Computed values

formula & space group & system & method & remark & result & expt. \\
\hline
ordered CdTe$_{0.75}$Se$_{0.25}$ & P$\bar{4}$3m, cubic & biaxial ε$_∥$ = +3%, (111) plane & Stillinger-Weber (force field) & without LO-TO splitting & maximum zone-center phonon frequency (no LO-TO splitting) 220 cm-1 & - \\
w-BN & P63mc & - & PBE & - & calculated VBM–CBM gap 5.19 eV & BN (h-BN, P63/mmc): band gap = 6.1 eV \\
ordered W$_{0.5}$Mo$_{0.5}$S$_2$ & P$\bar{6}$m2, hexagonal & - & LDA & - & bulk modulus B 69 GPa & - \\
In$_2$NP & P3m1, trigonal & - & MACE-MPA-0 (machine-learned potential) & - & average volume per atom 20.6 Å3/atom & - \\
CdSnSe2 & P-6m2 & at 3 GPa & LDA & - & density of electronic states g(E) within roughly 0.2 eV on either side of the Fermi level 0.342 states/eV per atom & - \\
GePb$_2$O$_6$ & C2, monoclinic & - & PBEsol & doubtful: the gap is so narrow that the bands may be inverted & harmonic average of the effective mass of holes over crystal directions 2.498 mₑ & - \\
Na$_4$RhO$_4$ & I4/m, tetragonal & - & MACE-MPA-0 (machine-learned potential) & - & Voigt–Reuss–Hill shear modulus 19.98 GPa; Young's modulus (Voigt–Reuss–Hill average) 51.54 GPa; elastic tensor component C$_{11}$ 63.65 GPa; elastic tensor component C$_{12}$ 18.06 GPa; elastic tensor component C$_{13}$ 30.24 GPa; elastic tensor component C$_{33}$ 96.38 GPa & - \\
CuMg & Pm$\bar{3}$m, cubic & - & AM05 & without LO-TO splitting & maximum zone-center phonon frequency (no LO-TO splitting) 244 cm-1 & - \\
PbSrHf2O6 & Fm-3m & - & LDA & - & electron effective mass 0.36 mₑ & - \\
Al5P4As & R3m & - & PBEsol & doubtful: it includes the strain energy of another functional's geometry & formation energy from the elements -0.54 eV per atom & - \\
Fe3Ag & Pm-3m & - & PET-OMat-S (machine-learned potential) & - & average volume per atom 13.4 Å3/atom & - \\
Fe2Co3Ni3 & P-4m2 & - & MEAM (force field) & - & average volume per atom 11.3 Å3/atom & - \\
2H-WSe$_2$ & - & +4.5% [1$\bar{1}$00]/[0001] shear strain & PBEsol & - & harmonic average of the effective mass of holes over crystal directions 0.829 mₑ & WSe2 (monolayer, P63/mmc): hole mass = 0.45 m_e (monolayer, temperature dependence of Shubnikov-de Haas oscillation amplitude) \\
CdSiCS & P3m1 & -1% uniaxial strain along [0001] & PBE & - & calculated smallest valence-to-conduction band gap at the same k-point 0.889 eV & - \\
ZnSiN$_2$ & P$\bar{6}$m2, hexagonal & - & optB86b-vdW & - & DOS at E$_F$ 0.270 states/eV per atom; average electron speed at the Fermi level 5.136 10⁵ m/s & - \\
CuAu-ordered GaAlN2 & P-4m2 & - & PBEsol & - & relative energy vs. the Cm polymorph 9.89 meV per atom & - \\
β-Si$_3$N$_4$ & - & +2.25% biaxial strain parallel to (11$\bar{2}$0), zero out-of-plane strain & PBE0@PBE & - & calculated VBM–CBM gap 6.11 eV & unstrained Si3N4 (amorphous): band gap = 5.0 eV (approximate value) \\
GeSi$_2$O$_6$ & C2, monoclinic & - & rigid-ion Morse (force field) & - & average volume per atom 13.7 Å3/atom & - \\
ordered Si$_{0.5}$Ge$_{0.5}$ & P3m1, trigonal & biaxial ε$_∥$ = +2%, (10$\bar{1}$0) plane & rVV10 & - & average volume per atom 23.0 Å3/atom & - \\
Sc2BiAlO6 & R3 & - & MACE-MPA-0 (machine-learned potential) & - & average volume per atom 12.3 Å3/atom & - \\
TiZr$_2$TaSi$_4$ & Pmm2, orthorhombic & - & MACE-MPA-0 (machine-learned potential) & - & frequency of the lowest Γ-point optical mode (negative values denote imaginary frequencies) 46.75 cm-1 & - \\
BC$_2$N & Pmm2, orthorhombic & - & TASK & - & calculated smallest valence-to-conduction band gap at the same k-point 2.271 eV & - \\
HgBi$_2$TiO$_6$ & P4mm, tetragonal & at p = 6 GPa & PET-OMat-S+D3(BJ) (machine-learned potential) & - & average volume per atom 14.2 Å3/atom & - \\
AlN & Fm-3m & +3.6% shear strain between [001] and [110] & MACE-MPA-0 (machine-learned potential) & - & E(ε) − E(0) 9.809 meV per atom; σ$_{shear}$ 10.54 GPa & - \\